When half-Heusler niobium iron antimonide is calculated with r2SCAN, corrected for spin-orbit coupling, the computed least direct gap is 1.39 eV.
When γ-silicon nitride (space group Fd-3m, cubic) (using the r²SCAN-relaxed structure) is calculated with PBE0, the computed least direct gap is 5.54 eV. In the lab, Si3N4 (Fd-3m) shows a band gap of 4.8 eV (c (cubic)).
We ran G0W0 from PBE on YCsTe₃O₈ (space group R-3, rhombohedral) (using the r²SCAN-relaxed structure) and found that its computed least direct gap is 5.14 eV.
When olivine magnesium orthosilicate (using the r²SCAN-relaxed structure) is calculated with HSE06, the computed least direct gap is 6.69 eV. In experiments on Mg2SiO4 (Pnma), the band gap is 8.4 eV (forsterite, single crystal).
We ran TASK on BiSeI (space group Pnma) (on the r2SCAN+rVV10 structure) and found that its computed least direct gap is 2.41 eV. As measured, BiSeI (Pnma) has a smallest direct gap of 1.39 eV (film, room-temperature photoluminescence peak).
We ran HSE06+D3 on AlI3 (space group P21/c) and found that its computed least direct gap is 3.97 eV.
When orthorhombic LaGaO3 (space group Pnma) is calculated with vdW-DF2, the computed least direct gap is 2.81 eV. Experiment gives it a band gap of 4.4 eV (orthorhombic perovskite).
When Mg3Sb2 (space group P-3m1) (on the r2SCAN+rVV10 structure) is calculated with QSGW with the vertex, the computed least direct gap is 2.08 eV.
We ran r2SCAN0 on In₃CuK₂Se₆ (space group C2/c, monoclinic) (geometry optimized at the r²SCAN+rVV10 level) and found that its computed least direct gap is 2.75 eV.
We ran r2SCAN+D3 on Th3P4-type zirconium(IV) nitride and found that its computed least direct gap is 1.01 eV. In the lab, Zr3N4 (I-43d) shows a band gap of 1.6 eV (cubic Th3P4 type, direct; spectroscopy combined with theory, soft X-ray spectroscopy).
We ran r2SCAN0 on LuLa₃Se₆ (space group Pnnm, orthorhombic) and found that its computed least direct gap is 1.95 eV. Experiment gives LuLa3Se6 (Pnnm) a band gap of 1.26 eV (powder, diffuse reflectance).
We ran HISS on rock-salt KBr (space group Fm-3m) (on the r2SCAN+rVV10 structure) and found that its computed least direct gap is 6.22 eV. In the lab, it shows a band gap of 7.4 eV (rock salt, mostly low-temperature values).